At the GFN1-xTB (tight binding) level, SiSn (P63mc) shows a G_VRH of 21.40 GPa, a Young's modulus (Voigt–Reuss–Hill average) of 57.73 GPa, a stiffness matrix element C11 of 89.13 GPa, a stiffness matrix element C12 of 51.59 GPa, a stiffness matrix element C13 of 41.98 GPa and a stiffness matrix element C33 of 125.8 GPa. At the MACE-MPA-0 (machine-learned potential) level, Cd2SeTe (P-4m2) shows a mean atomic volume of 33.3 Å3/atom. According to DFT (PBEsol), open-framework Si (Si24) (Cmcm) has a calculated Eg^dir of 0.519 eV. In experiments on Si (Cmcm), the smallest direct gap is 1.51 eV (single crystal, optical absorption). At the MACE-MPA-0 (machine-learned potential) level, the barium titanium tantalum oxide Ba2TiTaO6 (P4/mmm) shows a bulk elastic modulus of 145 GPa. According to WC, smithsonite (zinc(II) carbonate) (+0.5% biaxial strain in the (0001) plane) has a mean atomic volume of 9.3 Å3/atom. In the lab, unstrained ZnCO3 (R-3c) shows a volume of 9.39 Å³/atom (diffraction). At the DFT (PBE) level, the hafnium zirconium niobium oxide HfZrNb2O8 (C222) shows a formation energy per atom of -2.96 eV per atom. According to rSCAN, yttrium orthoniobate (Cmmm) (remark: doubtful: it includes the strain energy of another functional's geometry) has a formation energy per atom of -3.25 eV per atom. At the rev-vdW-DF2 level, HfTiTa2Si4 (Pmm2) (remark: doubtful: the cell isn't fully relaxed) shows a formation energy per atom of -0.33 eV per atom. At the GW (G₀W₀@PBE) level, In2PAs (P-4m2) shows a calculated VBM–CBM gap of 0.63 eV. At the DFT (PBE) level, the vanadium tungsten nitride VW2N3 (R32) shows a mean atomic volume of 9.8 Å3/atom. At the PBEsol0 level, Zn2NCl (P3m1) shows a calculated Eg^dir of 1.622 eV. In the lab, Zn2NCl (Pna21) shows a band gap of 3.21 eV. According to B3LYP, NaLiClI (R3m) (at 2 GPa) has a calculated VBM–CBM gap of 4.80 eV. At the TPSS level, the lead titanium tantalum oxide Pb2TiTaO6 (P4/mmm) (+1% uniaxial strain along [100]) (remark: doubtful) shows a largest on-site spin moment of 0.439 μB. At the DFT (PBEsol) level, the potassium lithium selenide KLiSe2 (P6_3/mmc) shows a formation energy per atom of -0.78 eV per atom. At the r²SCAN+rVV10 level, WZrSeTe3 (P3m1) shows a D(E) averaged from about 0.2 eV below to about 0.2 eV above EF of 0.249 states/eV per atom. According to GFN1-xTB (tight binding), the niobium tungsten molybdenum selenide Nb2WMoSe8 (Pmm2) (-1% biaxial strain in the (010) plane) has a mean atomic volume of 18.2 Å3/atom. According to DFT (PBEsol), GeSiO4 (Pmn2_1) (+2.4% biaxial strain in the (001) plane) has a mean atomic volume of 8.9 Å3/atom. According to PBE+D3(BJ), WMoSe2Te2 (P3m1) (+0.75% biaxial strain in the (0001) plane) (remark: doubtful) has a mean electronic dielectric constant ε∞ of 15.85 and a directionally averaged long-wavelength refractive index of 3.981. According to HSE06 hybrid DFT, cotunnite-type lead dibromide (Pnma) has a calculated VBM–CBM gap of 4.05 eV. As measured, it has a band gap of 4.1 eV (8 K, two-photon excitation spectroscopy). At the TPSS level, CsRu2O6 (Fd-3m) (remark: doubtful: it includes the strain energy of another functional's geometry) shows a formation energy per atom of -1.05 eV per atom. According to DFT (PBE), NiAs-type PtSb (P6_3/mmc) (+2% biaxial strain in the (11-20) plane, other dimensions held) (remark: without LO-TO splitting) has a maximum zone-center phonon frequency (no LO-TO splitting) of 153 cm-1. At the DFT (PBEsol) level, intermetallic AuCuAl4 (I422) (+2% uniaxial strain along [001]) shows a lattice parameter a of 6.124 angstrom, a length of lattice vector c of 5.168 angstrom, a density of 6.314 g/cm3, a nearest-neighbor distance averaged over all atoms of 2.631 angstrom, a shortest Al–neighbor distance in the first coordination shell of 2.654 angstrom and a longest Al bond length in the first coordination shell of 2.670 angstrom. According to DFT (PBE), CsCl-type ruthenium monosilicide (Pm-3m) has a formation energy per atom of -0.58 eV per atom. Measurements on RuSi (phase not stated) find a formation enthalpy of -0.347 eV/atom (298 K). At the Stillinger-Weber (force field) level, a sheet of W3S4Se2 (+1.5% uniaxial strain along a shortest lattice vector) shows a strain energy per atom of 2.466 meV atom⁻¹ and a uniaxial stress (tension positive) of 1.778 N/m. At the DFT (PBEsol) level, the lanthanum titanium iron oxide La2TiFeO6 (R-3) (+2% biaxial strain in the (0001) plane, other dimensions held) shows a nearest-neighbor distance averaged over all atoms of 2.076 angstrom, a shortest Ti–neighbor distance in the first coordination shell of 1.979 angstrom and a longest Ti bond length in the first coordination shell of 1.979 angstrom. At the r2SCAN meta-GGA level, the strontium titanium iridium oxide Sr2TiIrO6 (P4/mmm) shows a D(E) averaged from about 0.2 eV below to about 0.2 eV above EF of 0.370 states/eV per atom. According to MS2, BaCaSn2O6 (P4/mmm) (remark: doubtful: it includes the strain energy of another functional's geometry) has a formation energy per atom of -2.39 eV per atom. At the GLLB-SC level, the scandium aluminum nitride Sc2AlN3 (P-3m1) (+2.4% uniaxial strain along [0001]) shows a calculated VBM–CBM gap of 1.97 eV. According to DFT (PBE), the lanthanum yttrium oxide La5YO9 (P3m1) (+1.2% biaxial strain in the (0001) plane) has an out-of-plane strain ε⊥ for the (0001) orientation of -1.443 %. According to DFT (PBE), a sheet of BiSb3Te6 has a conduction band minimum below the vacuum level of 4.33 eV. At the DFT (PBE) level, the vanadium iron nickel antimonide V2FeNiSb8 (P2/m) shows a mean atomic volume of 22.2 Å3/atom. According to DFT-LDA, Sn2GeTe3S2Se (P3m1) (on the lattice of Sn2PtTe3S2Se) has an electronic DOS g(EF) of 0.530 states/eV per atom.